Simulation summary

crystal	space group	case	measured	method	result
TaSiO₄	P3	-	-	r²SCAN	cell volume per atom 14.1 Å3/atom
CrS	Cmcm	-	-	r²SCAN	K_0 62 GPa
Al2SiO5	Pbam	-	Al2SiO5 (P-1): volume 9.13 Å³/atom (diffraction)	r²SCAN	cell volume per atom 10.1 Å3/atom
CsTi₂BiTe	I4mm	-	-	r²SCAN	K_0 27 GPa
Ge₂WN₄	P6₃/mmc	treated as non-magnetic	-	r²SCAN	cell volume per atom 11.5 Å3/atom
Fr₃(TeO₃)At(01-11) surface	P3	-	-	r²SCAN	surface energy γ 0.10 J/m²
Li₆BeI₈	Fm-3m	-	-	HSE	calculated bandgap energy 3.74 eV
Zr₂SnO₂	I4/mmm	-	-	r²SCAN	heat of formation -2.35 eV per atom
niobium nitride	P-62m	-	NbN (cubic, Fm-3m): density 8.47 g/cm³ (298 K); NbN (phase not stated): cohesive energy 347 kcal/mol	r²SCAN	mass density 7.75 g/cm^3; atomization energy per atom 6.95 eV per atom; DOS(E_F) 0.117 per eV per atom
SrTiF6	P42/mcm	-	-	r²SCAN	heat of formation -3.93 eV per atom
MoMnSb₂	Pmc2₁	-	-	r²SCAN+rVV10	highest magnetic moment on any atom 3.64 Bohr magnetons; magnetisation μ_0M 0.45 T; magnitude of the spin polarisation of the Fermi-level density of states 17 %; lowest energy among non-FM spin configurations, referenced to FM 44 meV per magnetic atom
niobium trisulfide-HP	-	-	-	r²SCAN+rVV10	rigidity modulus 32 GPa; Young's modulus E 79 GPa
Li₁₇MgFe₁₈Se₂₀S₁₆	I-4	-	-	r²SCAN+rVV10	mass density 3.52 g/cm^3; signed distance to the hull of all other phases (positive above) 15 meV/atom; atomization energy per atom 3.91 eV per atom; DOS(E_F) 0.17 per eV per atom
Mn₂Au₂O₅	P2/c	-	-	r²SCAN+U	cell volume per atom 12.5 Å3/atom
Zr₂Nb₆Mn₉Be₂	P-6m2	treated as non-magnetic	-	r²SCAN	heat of formation 0.08 eV per atom
Tb₂Fe₂Si₂C	C2/m	-	-	r²SCAN	degree of spin polarisation of a current flowing in the best direction 0.00 %; largest altermagnetic band splitting 0.00 eV; mean altermagnetic band splitting 0.000 eV